As measured, S2Ta (Fmm2) at ambient pressure has a volume of 35.06 Å³/atom (diffraction).
Q: What does rev-vdW-DF2 give for S2Ta [R-3m, No. 166] (at 0.5 GPa)?
A: The average volume per atom is 19.1 Å3/atom.

Task: estimate the r2SCAN+rVV10 result for Hf2Se3Te3V [P3m1, No. 156].
Answer: ΔEf -1.03 eV atom⁻¹